Compound	Space group	System	measured	Method	Remark	Result
tetragonal Mg2 O3 Zn1	I4/mmm	ε_biax = +1.6% in the (001) plane	-	DFT (LDA)	-	calculated direct band gap 3.232 eV
D0a NbNi₃	-	ε_biax = -1.2% in the (010) plane	-	vdW-DF-cx	-	density of states within about 0.2 eV of the Fermi energy 0.666 states/eV per atom; E_strain 5.231 meV atom⁻¹; ⟨σ_∥⟩ (tension positive) -5.875 GPa
orthorhombic O1 Se1 Ta1	Cmmm	-	-	LAK	-	calculated electronic band gap 0.0 eV
matlockite-type BaFCl	P4/nmm	2 GPa	BaFCl (P4/nmm) at ambient pressure: volume = 23.25 Å³/atom (diffraction)	PBEsol+D3	-	cell volume per atom 22 A^3/atom
tetragonal Na1 O6 Si2 Y1	P4/mmm	4 GPa	-	WC	-	calculated electronic band gap 4.3 eV
ordered SnSe₁.₅S₀.₅	-	nanosheet	-	PW91	doubtful: it includes the strain energy of another functional's geometry	formation energy per atom -0.3 eV/atom
cubic Ba2 C6 Cd1 Pt1	Fm3̄m	-	-	DFT-PBEsol	-	density of states within about 0.2 eV of the Fermi energy 1.087 states/eV per atom
orthorhombic Au2 Pb1 Se4 Zr1	Imm2	-	-	PW91	doubtful: it includes the strain energy of another functional's geometry	formation energy per atom -0.4 eV/atom
Pd3Au3Sn2	Pmm2	at 12 GPa	-	DFT-PBE	-	calculated electronic band gap 0.0 eV
cubic BaZrO₃	Pm3̄m	-	-	DFT-PBEsol	-	K_0 163 GPa
monoclinic ordered Ge₀.₁₂₅Si₀.₈₇₅	Cm	-	-	DFT-PBEsol	-	mean bond length between the Ge site and its 4 nearest neighbours 2.392 angstrom
trigonal Cd1 Mg1 O3 Zn1	P3m1	ε_biax = +1% in the (112̄0) plane	-	DFT (LDA)	-	CBM effective mass 0.20 m₀
Ruddlesden-Popper Sr₂MnO₄	-	ε_biax = +0.8% in the (001) plane	-	CHGNet 0.3.0 (machine-learned potential)	-	E_strain 0.629 meV atom⁻¹; ⟨σ_∥⟩ (tension positive) 0.917 GPa
monoclinic C2 Nb2 Sr1	P2/m	ε_biax = -3% in the (001) plane	-	DFT-r2SCAN	-	a-axis length 4.882 angstrom; unit-cell edge length b 3.171 angstrom; c 5.860 angstrom; density ρ 5.839 g cm⁻³; mean nearest-neighbour distance 2.225 angstrom; minimum first-shell coordination distance d_min of Sr 2.911 angstrom
L12 Fe₃Ni	-	-	-	DFT-PBE	-	cell volume per atom 12 A^3/atom
rhombohedral C1 Ga1 Ge1 Ta1	R3m	-	-	PET-OMAD-S (machine-learned potential)	-	elastic tensor component C44 10.36 GPa
cubic C1 Ta1	F4̄3m	-	C1 Ta1 (Fm-3m): volume = 11.04 Å³/atom (diffraction)	PET-MAD-S 1.6 (machine-learned potential)	-	cell volume per atom 14 A^3/atom
trigonal Co1 O2 Zn1	P3m1	ε_biax = -2% in the (0001) plane	-	DFT (LDA)	not the ground state	⟨v_F⟩ 1.505 10⁵ m/s; spin polarisation near the Fermi level -40.52 %; maximum site-projected spin moment 2.125 μB; E_strain 6.285 meV atom⁻¹; ⟨σ_∥⟩ (tension positive) -4.430 GPa
monoclinic ordered Mg₀.₅Cd₀.₅ZnSiO₄	C2	ε_biax = -1.5% in the (010) plane	-	DFT-r2SCAN	doubtful	orientationally averaged effective hole mass (harmonic average) 3.516 m₀
Heusler MnNi2Sn	Fm-3m	-	-	DFT-r2SCAN	-	K_0 152 GPa
tetragonal Bi1 K3 Nb2 O9	P4mm	ε_biax = +2.4% in the (001) plane	-	rSCAN	-	density of states within about 0.4 eV of the Fermi energy 0.164 states/eV per atom
Hf1 Sn1 Te8 Zr2	-	nanosheet, +0.8% in-plane biaxial strain	-	DFT-PBE	-	E_strain 0.984 meV atom⁻¹; average in-plane stress σ_2D (+ tensile, − compressive) 0.420 N/m
hexagonal O2 S1 Sc2	P6₃/mmc	-	-	DFT-PBE	-	orientationally averaged effective hole mass (harmonic average) 0.898 m₀
Cs2TlBiBr6	Fm-3m	-1.6% biaxial strain in the (001) plane	-	DFT-PBE	-	density ρ 4.471 g cm⁻³; mean nearest-neighbour distance 3.156 angstrom; minimum first-shell coordination distance d_min of Br 2.854 angstrom; first-shell Br bond distance (max.) 3.192 angstrom; ε_zz (z normal to the (001) plane) 0.468 %
trigonal ordered VS₀.₅Se₁.₅	P3m1	-	-	DFT (LDA)	-	density of states within about 0.2 eV of the Fermi energy 0.768 states/eV per atom; spin polarisation near the Fermi level -14.34 %; maximum site-projected spin moment 0.602 μB
monoclinic ordered In₀.₅Ga₁.₅O₃	Cm	+2% biaxial (010) strain at constant perpendicular cell length	-	DFT-PBEsol	-	CBM effective mass 0.20 m₀
monoclinic ordered Ga₀.₅Al₀.₅P₀.₂₅Sb₀.₇₅	Pm	-	-	DFT-PBEsol	-	formation energy per atom -0.1 eV/atom
CdPTe3	C2/m	-4.5% biaxial strain in the (001) plane, other dimensions held	-	PBE+D3(BJ)	-	⟨σ_∥⟩ (tension positive) -4.347 GPa
InS	P-6m2	+1.5% biaxial strain in the (0001) plane	-	PBE+D3(BJ)	-	lowest optical phonon frequency at Γ (imaginary shown as negative) 24.47 cm-1
trigonal Mg1 Pb1 Se1 Te1	P3m1	3 GPa	-	revTPSS	-	calculated electronic band gap 0.8 eV
rhombohedral Ba1 O8 P2 Sr2	R3̄m	ε_biax = +4.5% in the (0001) plane	-	DFT-PBE	-	a-axis length 5.768 angstrom; c 19.99 angstrom; density ρ 4.346 g cm⁻³; mean nearest-neighbour distance 1.792 angstrom; minimum first-shell coordination distance d_min of P 1.555 angstrom; first-shell P bond distance (max.) 1.572 angstrom
cubic ordered Ge₀.₅Sn₂.₅N₄	F4̄3m	-	-	HSE06@PBE	-	calculated electronic band gap 1.5 eV